Computed values

tetragonal La1 O6 Sc2 Y1 (space group P4/mmm) by PW91 (remark: doubtful: it includes the strain energy of another functional's geometry) → formation energy -3.25 eV/atom
rhombohedral Ga2 In1 O6 Y1 (space group R3) by DFT (PBEsol) → density 6.498 g/cm³, mean distance to the nearest neighbour 1.990 Å, lattice constant a 5.330 Å, lattice constant c 13.69 Å, mean distance from the Y site to its 6 nearest neighbours 2.283 Å
trigonal Ni1 Ru1 (space group P3m1) by DFT-LDA → formation energy 0.17 eV/atom
trigonal Bi2 Ga2 Ge1 Te7 (space group P$\bar{3}$m1) by DFT-LDA (remark: doubtful: it includes the strain energy of another functional's geometry) → formation energy -0.10 eV/atom
hexagonal Al1 O6 Sc1 Y2 (space group P$\bar{6}$m2) by r²SCAN+rVV10 → hole mass (harmonic mean over directions) 1.466 m_e, shear modulus (Hill average) 79.68 GPa, Young's modulus (Hill average) 207.9 GPa, elastic constant C11 265.4 GPa, elastic constant C12 136.3 GPa
39R-SiC (space group R3m), +1.5% [0001] uniaxial strain by CHGNet 0.3.0 (machine-learned potential) → volume 10.5 Å³/atom [experimental value: unstrained SiC (P3m1): volume 10.34 Å³/atom (diffraction)]
hexagonal VSi$_{2}$, -1.6% [11$\bar{2}$0] uniaxial strain by DFT (PBEsol) → volume 12.4 Å³/atom [experimental value: unstrained VSi2 (P6422): volume 12.82 Å³/atom (diffraction)]
SnGeSb4Te8 (space group C2/m), -0.8% biaxial strain in the (100) plane by MACE-MPA-0 (machine-learned potential) → energy relative to the unstrained cell 0.510 meV/atom, mean in-plane stress, positive in tension -0.321 GPa